{"compound": "PbMg2", "space_group": "Fm-3m", "method": "PET-MAD, Reuss's bound at 300 K, on a structure that the potential relaxed and DFT didn't", "B0 [GPa]": 38, "observed": "bulk modulus = 38.6 GPa (Voigt average from measured stiffnesses)"}
{"compound": "rutile GeO2", "method": "PET-MAD, Reuss's bound at 300 K, on a structure that the potential relaxed and DFT didn't", "B0 [GPa]": 218, "observed": "bulk modulus = 247 GPa (powder, diamond-anvil X-ray diffraction)"}
{"compound": "Cr2CdSe4 spinel", "method": "HSE06 hybrid DFT", "B0 [GPa]": 73, "observed": "bulk modulus = 81 GPa (powder, 300 K, synchrotron XRD in helium)"}
{"compound": "InTi2C MAX phase", "method": "r²SCAN+D4", "B0 [GPa]": 141, "observed": "bulk modulus = 148 GPa (211 MAX phase, hexagonal, powder, 300 K, high-pressure synchrotron XRD in DAC)"}
{"compound": "honeycomb IrLi2O3", "method": "HSE06+D3", "B0 [GPa]": 124, "observed": "bulk modulus = 106 GPa (single crystal, synchrotron single-crystal XRD to 3.8 GPa)"}
{"compound": "Zn4Si2O7(OH)2·H2O", "space_group": "Imm2", "system": "on the r2SCAN structure", "method": "RPA", "B0 [GPa]": 86, "observed": "bulk modulus = 74 GPa (hemimorphite, single crystal, 298 K, adiabatic, Voigt-Reuss-Hill average from single-crystal moduli, Brillouin spectroscopy)"}
{"compound": "face-centered cubic Pb", "method": "r²SCAN, Reuss's bound at 300 K", "B0 [GPa]": 39, "observed": "bulk modulus = 46 GPa (293 K)"}
{"compound": "kieserite-type FeSO4·H2O", "method": "PBE, Reuss's bound, as under hydrostatic pressure", "B0 [GPa]": 42, "observed": "bulk modulus = 45 GPa (high-pressure diffraction)"}